Q: What does SevenNet-0 (machine-learned potential) give for In2AlGaAs2P2 (space group Pmm2, orthorhombic) (2/2 SL)?
A: The average volume per atom is 24.8 Å3/atom.

Q: What does SCAN give for LaScAg2O4 (space group P2/c, monoclinic) (2/2 SL)?
A: The calculated band gap Eg is 2.74 eV.

Q: What does PET-MAD-S 1.6 (machine-learned potential) give for AgLi2Sb (space group Fm-3m, cubic) (remark: doubtful: the cell's symmetry or starting geometry may have kept it from a lower structure)?
A: The formation energy from the elements is -0.44 eV atom⁻¹.

Task: estimate the MS2 result for KTlPb2I6 (space group C2/m, monoclinic) (2/2 SL) (remark: doubtful: it includes the strain energy of another functional's geometry).
Answer: formation energy from the elements -0.92 eV atom⁻¹

Q: What does HSE06@PBE give for Li2NbBiO6 (space group R32) (2 + 2 superlattice)?
A: The calculated band gap Eg is 2.49 eV.

Task: estimate the MACE-MPA-0+D3(BJ) (machine-learned potential) result for a two-dimensional crystal of WS2 (bilayer, parallel stacking, S over W).
Answer: interlayer binding energy of the bilayer 0.607 J m-2

Task: estimate the PET-OMat-S (machine-learned potential) result for Cs2Pb2Br3Cl3 (space group R-3m, rhombohedral) (1/1 SL).
Answer: formation energy from the elements -1.57 eV atom⁻¹

Task: estimate the PBEsol result for SrCaScReO6 (space group F-43m) (1 + 1 superlattice).
Answer: mass density 6.059 g/cm³, mean NN distance 2.112 Å, lattice parameter along the a axis 7.930 Å, average distance from Sr to its 12 nearest neighbors 2.804 Å and average distance from Ca to its 12 nearest neighbors 2.804 Å

Task: estimate the HSE06@PBE result for a two-dimensional crystal of GaTe (2L, θ = 180°, Te atop Te).
Answer: calculated band gap Eg 1.70 eV

Task: estimate the rev-vdW-DF2 result for a sheet of TaS2.
Answer: average DOS within approximately ±0.2 eV of the Fermi level 0.526 states/eV per atom

Q: What does HSE06 give for wurtzite AlAs (space group P63mc)?
A: The calculated band gap Eg is 2.44 eV.
In the lab, AlAs (phase not stated) shows a band gap of 2.2 eV (at 0 or 4 K).

Q: What does revPBE+D3(BJ) give for SrSO3 (space group P21/m, monoclinic)?
A: The hole eff. mass (directional harmonic avg.) is 2.236 m0.

Task: estimate the GFN1-xTB (tight binding) result for CuPt-ordered GaAlAs2 (space group R3m, rhombohedral).
Answer: average volume per atom 22.8 Å3/atom

Task: estimate the PBEsol result for Hf2ZrSnH8 (space group R-3m, rhombohedral) (2/2 SL).
Answer: formation energy from the elements -0.31 eV atom⁻¹

Q: What does PBE+D3(BJ) give for a two-dimensional crystal of ZnAl2S4 (bilayer, 0° twist, S over deeper-lying S)?
A: The average DOS within approximately ±0.2 eV of the Fermi level is 0.114 states/eV per atom and the interlayer binding energy of the bilayer is 0.698 J m-2.

Task: estimate the MACE-MPA-0 (machine-learned potential) result for Na2SiO3 (space group Cmc21, orthorhombic).
Answer: average volume per atom 13.4 Å3/atom
In the lab, Na2SiO3 (Cmc21) shows a volume of 12.58 Å³/atom (diffraction).

Q: What does rev-vdW-DF2 give for ZrSnS3Se (space group P3m1, trigonal) (remark: doubtful: it includes the strain energy of another functional's geometry)?
A: The formation energy from the elements is -0.97 eV atom⁻¹.

Task: estimate the PBE+D3(BJ) result for a two-dimensional crystal of PtSe2.
Answer: lattice parameter along the a axis 3.706 Å, mean NN distance 2.517 Å and thickness between the outermost atoms 2.650 Å

Q: What does PBE give for α-Ti (space group P63/mmc, hexagonal)?
A: The average DOS within approximately ±0.4 eV of the Fermi level is 1.196 states/eV per atom.

Task: estimate the PBE result for FeSb2 (space group Pnnm, orthorhombic).
Answer: largest single-site spin moment (m_max) 1.065 Bohr magnetons

Q: What does BLYP give for Zn2AlInP2S2 (space group R3m, rhombohedral) (1/1 SL)?
A: The hole eff. mass (directional harmonic avg.) is 0.273 m0.

Task: estimate the PBEsol+SOC result for AlAg (space group P4/mmm, tetragonal) (1/1 SL).
Answer: average DOS within approximately ±0.4 eV of the Fermi level 0.371 states/eV per atom

Q: What does MACE-MPA-0 (machine-learned potential) give for Hg2SiGeN4 (space group P3m1) (2 + 2 superlattice)?
A: The formation energy from the elements is 0.38 eV atom⁻¹.

Q: What does SCAN give for M'-YTaO4 (remark: doubtful: it includes the strain energy of another functional's geometry)?
A: The formation energy from the elements is -3.62 eV atom⁻¹.
In experiments on it, the formation enthalpy is -2067 kJ/mol (M' monoclinic, powder, 298 K, oxide melt solution calorimetry with literature oxide enthalpies).

Task: estimate the PBEsol result for Co6AgIr (space group P-6m2) (1 + 1 superlattice) (remark: doubtful: it includes the strain energy of another functional's geometry).
Answer: formation energy from the elements 0.17 eV atom⁻¹

Task: estimate the r²SCAN result for HfTiCN (space group P3m1, trigonal).
Answer: mass density 9.526 g/cm³, mean NN distance 2.203 Å, lattice parameter along the a axis 3.089 Å, c-axis length 5.323 Å and average distance from Ti to its 6 nearest neighbors 2.195 Å

Q: What does r²SCAN give for Pb2ZrRuO6 (space group R3m)?
A: The average DOS within approximately ±0.4 eV of the Fermi level is 0.250 states/eV per atom, the degree of spin polarisation around EF is -98.78 % and the largest single-site spin moment (m_max) is 1.477 Bohr magnetons.

Q: What does PET-OMat-S+D3(BJ) (machine-learned potential) give for SrH2 (space group Fm-3m)?
A: The formation energy from the elements is -0.60 eV atom⁻¹.
Measurements on SrH2 (α, PbCl2 type, Pnma) find a formation enthalpy of -177 kJ/mol (298 K).

Task: estimate the r²SCAN result for LaZn2 (space group P6/mmm).
Answer: average DOS within approximately ±0.4 eV of the Fermi level 0.916 states/eV per atom

Task: estimate the PBEsol result for NaCl-type HgO.
Answer: mass density 12.75 g/cm³, mean NN distance 2.416 Å, lattice parameter along the a axis 4.833 Å and average distance from Hg to its 6 nearest neighbors 2.416 Å
In experiments on HgO (montroydite, orthorhombic, Pnma), the density is 11.1 g/cm³ (277 K).

Task: estimate the RPBE result for GaBiSb2Se6 (space group P1, triclinic) (1/1 SL).
Answer: conduction-band effective mass 0.55 m0

Task: estimate the vdW-DF2 result for a two-dimensional crystal of YCl (2L, θ = 180°, Cl atop Cl).
Answer: work function 4.99 eV